DFT results

ScNbZr₂H₆ (space group Amm2), external pressure of 1.5 GPa
functional: rVV10
V/N: 10.3 Å3/atom

BaRuO₂Se (space group P4/mmm), external pressure of 15 GPa
functional: PBE
N(E) within ~0.2 eV of E_F: 0.749 states/eV per atom
electron spin polarization in an energy window around E_F: 2.49 %

Na₂Ti₇V₂O₁₉ (space group C2/m)
functional: r2SCAN
largest local magnetic moment (spin contribution): 1.000 Bohr magnetons

double perovskite LiLa₂RuO₆, (100) plane strained biaxially by +0.75%
functional: PBE
remark: not the ground state
V/N: 12.7 Å3/atom
experiment: unstrained LiLa2RuO6 (P21/c): volume 12.20 Å³/atom (diffraction)

AlF3 (space group R-3c), on the lattice of CrF3
functional: PBE
avg. NN distance r_NN: 1.841 angstrom
average of the 6 shortest interatomic distances from the Al site: 1.841 angstrom

ScInN₂ (space group R-3m)
functional: SevenNet-l3i5 (machine-learned potential)
bulk elastic modulus: 180 GPa

NbF₅ (niobium pentafluoride) (space group I4/m)
functional: CHGNet 0.3.0+D3(BJ) (machine-learned potential)
V/N: 14.4 Å3/atom
experiment: NbF5 (C2/m): volume 14.72 Å³/atom (diffraction)

CuSbC2O6 (space group R-3), at 1.5 GPa
functional: PBEsol
remark: doubtful
electron band mass: 1.65 m_e

SrZnAsF (space group P4/nmm)
functional: PBE+D4
calculated E_g: 0.72 eV

B2 AlNi (space group Pm-3m), (111) plane strained biaxially by +1.5%
functional: PBE
lowest zone-centre optic mode frequency (negative when imaginary): 266.1 1/cm

Ca₆N₂PSb (space group P4/mmm)
functional: PET-OMat-S (machine-learned potential)
remark: without LO-TO splitting
top zone-centre optical mode: 472 1/cm

Sc₂InAlN₄ (space group Cm)
functional: RPBE
electron band mass: 0.53 m_e

Sb₂O₃ (antimony trioxide), 2D slab
functional: PBE
formation energy from the elements: -1.01 eV/atom

BAlN₂ (space group C2)
functional: PBEsol
formation energy from the elements: -1.17 eV/atom

CrV₂CSi (space group Cmcm)
functional: PBE
total magnetic moment per atom: 0.20 Bohr magnetons per atom

4H-BaSrMn₂O₆
functional: PBE+U
total magnetic moment per atom: 0.00 Bohr magnetons per atom

PdNi₃SiGe₃ (space group Pm)
functional: PBEsol
V/N: 13.5 Å3/atom

AlB₃N₄ (space group Imm2), external pressure of 4 GPa
functional: GFN1-xTB (tight binding)
V/N: 9.6 Å3/atom

beta-MgCl2 (space group P-3m1)
functional: r2SCAN+D3(BJ)
calculated lowest direct bandgap: 6.422 eV
experiment: MgCl2 (R-3m): band gap 9.2 eV

Hf₂ZrV₂Se₁₀ (space group R3m)
functional: PBEsol
total magnetic moment per atom: 0.25 Bohr magnetons per atom

monoclinic hafnium oxide (space group P2₁/c), ε_[100] = +3%, uniaxial
functional: PBE
V/N: 12.0 Å3/atom
experiment: unstrained HfO2 (P21/c): volume 11.53 Å³/atom (diffraction)

Zr₂CoNiIn (space group Cmmm), (001) plane strained biaxially by +0.75%
functional: PBEsol
a: 10.14 angstrom
length of lattice vector b: 10.24 angstrom
c: 3.213 angstrom
ρ: 8.258 g/cc
avg. NN distance r_NN: 2.639 angstrom
d_min(Zr–first shell): 2.588 angstrom

CaSnF2I2, sheet
functional: r2SCAN
remark: doubtful
E_vac − E_CBM: 3.58 eV

Ca₄SbB₃O₁₀ (space group Cm)
functional: PBE+D3
formation energy from the elements: -2.66 eV/atom

KYS₂ (space group R-3m)
functional: PBEsol
hole eff. mass (directional harmonic avg.): 0.539 m_e

Li₇NbO₆ (space group R3), +3% (10-10) biaxial strain, out-of-plane dimension fixed
functional: PBEsol
calculated E_g: 3.76 eV

AgCuHgI₄ (space group P222)
functional: WC
hole eff. mass (directional harmonic avg.): 0.522 m_e

MgO (magnesium oxide), (111) plane strained biaxially by +0.8%
functional: PET-OMat-S (machine-learned potential)
V/N: 9.8 Å3/atom
experiment: unstrained MgO (Fm-3m): volume 9.33 Å³/atom (diffraction)

Pd4GeSi (space group P-6m2)
functional: r2SCAN
N(E) within ~0.2 eV of E_F: 0.438 states/eV per atom

HfTiNbVN4 (space group P2/m)
functional: PBE
V/N: 10.5 Å3/atom

Al2PSb (space group P3m1), on the lattice of Al2PAs
functional: PBEsol
N(E) within ~0.4 eV of E_F: 0.076 states/eV per atom

CeRu₂Si₂ (space group I4/mmm), ε_[100] = -1%, uniaxial
functional: PBEsol
c: 9.614 angstrom
ρ: 8.011 g/cc
avg. NN distance r_NN: 2.520 angstrom
d_min(Si–first shell): 2.363 angstrom
maximum first-shell bond length around silicon: 2.519 angstrom
average lateral strain: 0.363 %
experiment: unstrained CeRu2Si2 (body-centred tetragonal ThCr2Si2 type, I4/mmm): a = 4.197, c = 9.797 Å (diffraction)